compound & space group & case & experiment & method & remark & V/N [Å³ per atom] \\
\hline
TiWAl$_6$ & C2/m, no. 12 & +3% uniaxial strain along [010] & - & r2SCAN & - & 15.3 \\
InGa$_3$S$_4$ & P3m1, no. 156 & +2% biaxial strain in the (0001) plane & - & PET-MAD-S 1.6+D3(BJ) (machine-learned potential) & - & 23.2 \\
Cu5FBr4 & I4/mmm & at 9 GPa & - & PET-OMat-S (machine-learned potential) & - & 16.8 \\
GeSi$_2$N$_4$ & Cc, no. 9 & - & - & PET-OMAD-S (machine-learned potential) & - & 10.2 \\
alpha-quartz SiO2 & P3221 & -0.5% biaxial strain in the (0001) plane & unstrained SiO2 (P3221): volume = 12.58 Å³/atom (298 K, diffraction) & non-SCC DFTB (tight binding) & - & 12.2 \\
O3-NaRhO$_2$ & R$\bar{3}$m, no. 166 & +0.75% biaxial strain in the (0001) plane & unstrained NaRhO2 (R-3m): volume = 10.75 Å³/atom (diffraction) & PBE & - & 11.3 \\
KNaH2Te2 & Pm & +1.2% uniaxial strain along [010] & - & PBE & - & 29.3 \\
A15 Mo$_3$Ir & - & +0.75% biaxial strain in the (110) plane & - & r2SCAN & - & 15.5 \\
Hf$_2$TiN$_3$ & P$\bar{3}$m1, no. 164 & +3% biaxial strain in the (0001) plane & - & PBE & - & 11.4 \\
ScAu$_2$ & I4/mmm, no. 139 & - & - & PBEsol & - & 17.8 \\
NiAu$_2$O$_4$ & I4$_1$/a, no. 88 & -0.5% biaxial strain in the (001) plane & - & MACE-MPA-0 (machine-learned potential) & doubtful: it relaxed to a cell whose proportions differ from the given one's by over 8% & 12.1 \\
BaCd$_2$Sb$_2$ & P$\bar{3}$m1, no. 164 & - & - & PET-OMAD-S (machine-learned potential) & - & 31.4 \\
Pb6S5Se & C2/m & - & - & PBEsol & - & 26.2 \\
AgIn4 & C2/m & - & - & PET-OMat-S (machine-learned potential) & - & 25.2 \\
CrBr$_2$ & C2/m, no. 12 & at 3 GPa & - & LDA & not the ground state; doubtful: it relaxed to a cell whose proportions differ from the given one's by over 8% & 21.8 \\
Zn$_2$AsI & R$\bar{3}$m, no. 166 & - & - & PET-MAD-S 1.6 (machine-learned potential) & - & 22.3 \\
Sr$_2$TiSnO$_6$ & P4/mmm, no. 123 & - & - & PET-OMat-S (machine-learned potential) & - & 13.1 \\
ZrWMo$_2$N$_4$ & P2/m, no. 10 & - & - & PBEsol & - & 10.3 \\
TaTiSi$_2$ & Cmmm, no. 65 & -1% biaxial strain in the (001) plane & - & PET-OMat-S (machine-learned potential) & - & 15.3 \\
BaPbSr$_2$Hf$_4$O$_{12}$ & I4/mmm, no. 139 & -0.5% biaxial strain in the (001) plane & - & PET-OMat-S (machine-learned potential) & - & 14.3 \\
GeInSbS$_4$ & I$\bar{4}$m2, no. 119 & - & - & PBE & - & 22.8 \\
NiB3C & P21/c & - & - & PBE & - & 7.8 \\
TaNbC$_2$ & P4/mmm, no. 123 & - & - & r2SCAN & - & 11.2 \\
Lu2Ga2P2SbAs & Pmm2 & - & - & PBE & - & 28.0 \\